1. YSc (P-6m2), -2.4% biaxial strain in the (0001) plane: PBE volume 27.8 Å³/atom
2. Y₂SrTiO₆ (#155): MACE-MPA-0+D3(BJ) (machine-learned potential) volume 15.0 Å³/atom
3. CoAgAl₂ (#123), uniaxial strain ε = +2% along [001]: MACE-MPA-0 (machine-learned potential) volume 13.9 Å³/atom
4. SrHg (#221): SevenNet-l3i5 (machine-learned potential) volume 32.5 Å³/atom; vs expt.: volume = 30.16 Å³/atom (diffraction)
5. Mg2SO (P4/mmm): r²SCAN+rVV10 volume 13.7 Å³/atom
6. TlInAsBr (#69): LDA volume 27.0 Å³/atom
7. ScGaN2 (R-3m): r²SCAN+rVV10 volume 10.4 Å³/atom
8. ZnGeO₂ (#12): optB88-vdW volume 12.4 Å³/atom
9. B2NP (Amm2): rVV10 volume 12.8 Å³/atom
10. LuCuNCl (P3m1): revPBE volume 18.4 Å³/atom
11. silver antimony selenide (#156), at p = 2 GPa: PET-OMat-S+D3(BJ) (machine-learned potential) volume 28.0 Å³/atom
12. AuBO₂ (#156): SevenNet-0 (machine-learned potential) volume 10.3 Å³/atom
13. La₃Ti₂AlO₉ (#123), -1% equibiaxial strain in (100): r2SCAN volume 11.6 Å³/atom
14. Co₂IrNiAs₂ (#189), -2% equibiaxial strain in (0001): PBE volume 13.2 Å³/atom
15. Ga₂AlSb₃ (#186): PBE volume 30.1 Å³/atom
16. TlPbI2Br (P4/mmm), at 1.5 GPa: PBEsol volume 41.7 Å³/atom